At the r2SCAN+D3(BJ) level, Cs2CaBrClI2 (space group Immm) shows a mean atomic volume of 42.1 Å3/atom. At the DFT-PBEsol level, Cs3La2ScS6 (space group Cm) (remark: doubtful) shows a direction-averaged hole mass mh (harmonic mean) of 0.881 m_e. At the PET-OMAD-S (machine-learned potential) level, Cu2InGaSe2Te2 (space group C2) ((001)-plane biaxial strain: -3%) shows a mean atomic volume of 24.6 Å3/atom. At the DFT-HSE06 level, Sc3AlC (space group P63/mmc) (in the unit cell of Sc3AlO) shows a density of states N(E) averaged over approximately EF ± 0.2 eV of 0.176 states/eV per atom. According to DFT-r2SCAN, In4AsN2P (space group Cm) has a highest Γ-point phonon frequency of the simulation cell of 487.9 1/cm and a ΔE_mix vs. Cm In4N3P and Cm In4As3P of 93.56 meV per atom. At the DFT-PBEsol level, Ca2TeH2 (space group I4/mmm) shows a Debye characteristic temperature from elastic data of 349.0 K. According to DFT-r2SCAN, TlHfS2Cl (space group P21/m) (under uniaxial strain of -1.5% in the [010] direction) has a frequency of the lowest Γ-point optical mode (negative values denote imaginary frequencies) of 26.10 1/cm, an ε∞ (isotropic average) of 5.997 and an isotropically averaged refractive index n(λ → ∞) of 2.449. According to PBE0, Sc3In2Al2N7 (space group R-3m) has a calculated E_gap of 2.47 eV. According to HSE03, CaLa2Te3 (space group P-3m1) has a calculated E_gap of 0.00 eV. According to DFT-PBEsol, Cd4S3Se (space group I4/mmm) (+2% uniaxial strain along [100]) has a density of states N(E) averaged over approximately EF ± 0.2 eV of 0.172 states/eV per atom, a strain energy per atom of 2.525 meV per atom and a tension-positive uniaxial stress of 1.936 GPa. At the SevenNet-0+D3(BJ) (machine-learned potential) level, CsRbLiSb (space group P21/m) (remark: doubtful: it relaxed to a cell whose proportions differ from the given one's by over 8%) shows a Hill-averaged shear modulus GH of 6.03 GPa, a VRH Young's modulus of 15.20 GPa, a Poisson's ratio (Hill) of 0.261, a polycrystalline longitudinal elastic wave velocity vl of 2.290 km/s, a polycrystalline shear wave velocity of 1.302 km/s and a Debye characteristic temperature from elastic data of 125.5 K. According to PET-OMAD-S+D3(BJ) (machine-learned potential), Ga4NP2As (space group I-42m) (+5.4% shear strain between [110] and [001]) has a frequency of the lowest Γ-point optical mode (negative values denote imaginary frequencies) of 91.68 1/cm. At the DFT-r2SCAN level, wolframite-type ScNbO4 shows a calculated minimum vertical band gap of 4.025 eV. Experimentally, it has a band gap of 4.8 eV (monoclinic wolframite-type, powder, UV-vis diffuse reflectance). At the DFT-r2SCAN level, Mg2SeTe (space group R-3m) shows a cell parameter a of 4.036 angstrom, a c of 19.80 angstrom, a ρ_calc of 4.551 g cm⁻³, an average nearest-neighbor distance ⟨dNN⟩ of 2.825 angstrom, a d_min(Mg–first shell) of 2.793 angstrom and a first-shell Mg bond distance (max.) of 2.920 angstrom. At the B1WC level, As2SSe2 (space group R-3m) ((0001)-plane biaxial strain: -1.5%) shows a calculated E_gap of 1.13 eV. In the lab, unstrained As2SSe2 (amorphous) shows an optical gap of 1.62 eV (298 K, glass; edge at 15% transmission, 0.178 cm thick (absorption about 8 cm-1), optical transmission). According to DFT (LDA), Ru4AlGe3 (space group Im-3m) has a polycrystalline longitudinal elastic wave velocity vl of 6.077 km/s, a polycrystalline shear wave velocity of 3.080 km/s and a Debye characteristic temperature from elastic data of 436.5 K. At the DFT-r2SCAN level, β-Be3N2 shows a ΔEf of -1.19 eV per atom. When Be3N2 (P63/mmc) is measured, the formation enthalpy is -571.1 kJ/mol (hexagonal, 298.15 K). At the DFT-HSE06 level, Y6Sb3Te2Se (space group C2/m) shows a ΔEf of -1.58 eV per atom. At the DD-RSH-CAM level, SrBiPO6 (space group P312) shows a calculated minimum vertical band gap of 4.529 eV. At the DFT-r2SCAN level, RhBiS (space group P213) shows a Poisson's ratio (Hill) of 0.263, a polycrystalline longitudinal elastic wave velocity vl of 4.649 km/s, a polycrystalline shear wave velocity of 2.638 km/s and a Debye characteristic temperature from elastic data of 323.2 K. At the SevenNet-0 (machine-learned potential) level, SrLa2S2H4 (space group I4/mmm) shows a C44 of 34.26 GPa, a Poisson's ratio (Hill) of 0.279, a polycrystalline longitudinal elastic wave velocity vl of 4.902 km/s, a polycrystalline shear wave velocity of 2.716 km/s and a Debye characteristic temperature from elastic data of 346.5 K. At the DFT-PBEsol level, SrBi2SnO6 (space group R3) (P = 4 GPa) shows a frequency of the lowest Γ-point optical mode (negative values denote imaginary frequencies) of 89.84 1/cm, an ε∞ (isotropic average) of 5.769, an isotropically averaged refractive index n(λ → ∞) of 2.402 and a Δn (ne − no) of -0.102. At the N12 level, MoRh6Ga (space group P4/mmm) shows a mean atomic volume of 13.8 Å3/atom. At the WC level, CoGe2 (space group I4/mcm) shows a density of states N(E) averaged over approximately EF ± 0.4 eV of 0.465 states/eV per atom. At the r2SCAN+D4 level, Cs6OTeS (space group P3m1) shows a ΔEf of -1.21 eV per atom. According to DFT-PBEsol, In6As2PSb3 (space group C2/m) has a mean atomic volume of 24.6 Å3/atom. At the r2SCAN+D3(BJ) level, Hf3Se4Te2 (space group P3m1) shows a cell parameter a of 3.820 angstrom, a c of 19.26 angstrom, a ρ_calc of 7.551 g cm⁻³ and an average nearest-neighbor distance ⟨dNN⟩ of 2.714 angstrom. At the HISS level, Ta3W2 (space group I4/mmm) (in the unit cell of Ta3Nb2) shows a calculated E_gap of 0.00 eV. According to DFT-PBEsol, KInS (space group P21/m) has a frequency of the lowest Γ-point optical mode (negative values denote imaginary frequencies) of 52.88 1/cm. According to GFN1-xTB (tight binding), B4P2AsSb (space group P-4m2) has a direction-averaged hole mass mh (harmonic mean) of 0.201 m_e, a Hill-averaged shear modulus GH of 114.3 GPa, a VRH Young's modulus of 272.6 GPa, a C11 of 323.0 GPa and a C12 of 34.80 GPa. At the r2SCAN+D3(BJ) level, β-BeO ((110)-plane biaxial strain: +1.5%) shows a mean atomic volume of 7.2 Å3/atom. Experimentally, unstrained BeO (P42/mnm) has a volume of 6.97 Å³/atom (diffraction). At the PET-OMat-S (machine-learned potential) level, Sr2CdP2 (space group P3m1) shows a B0 of 34 GPa.